First-principles data

1. YRh2Ge in P63/mmc: r2SCAN volume 17.1 Å³ per atom
2. Pd2SrSi in Cmcm: r2SCAN volume 20.7 Å³ per atom
3. ZnAgCuMg in F-43m: r2SCAN volume 15.1 Å³ per atom
4. Sr2Ag2Zn in C2/m: r2SCAN volume 27.5 Å³ per atom
5. Ga3Sc in P6_3/mmc: r2SCAN volume 17.1 Å³ per atom; vs measured: Ga3Sc (Pm-3m): volume 17.17 Å³/atom (diffraction)
6. Pt4Ru5 in I4/mmm: r2SCAN volume 14.3 Å³ per atom
7. Au5Cu4Ni in P4/mmm: r2SCAN volume 14.4 Å³ per atom
8. Mg2Ag3Ga3 in Pmmm: r2SCAN volume 17.4 Å³ per atom
9. V2NbS in Cmcm: r2SCAN volume 13.7 Å³ per atom
10. Tc2MgBa3O9 in P-3m1: r2SCAN volume 13.1 Å³ per atom
11. Cr3S4 in P6_3/m: r2SCAN volume 18.5 Å³ per atom; vs measured: Cr3S4 (C2/m): volume 15.71 Å³/atom (diffraction)
12. Sr11AlSb9 in Iba2: r2SCAN+rVV10 volume 33.8 Å³ per atom
13. PaLiRbCl6 in P-31c: r2SCAN+rVV10 volume 31.3 Å³ per atom
14. FeF2 in Pbcn: r2SCAN+U volume 12.2 Å³ per atom; vs measured: FeF2 (P42/mnm): volume 12.16 Å³/atom (diffraction)
15. Y2NaSe3 in Immm: r2SCAN volume 24.4 Å³ per atom
16. Ti4Si2CN in P-3m1: r2SCAN volume 12.6 Å³ per atom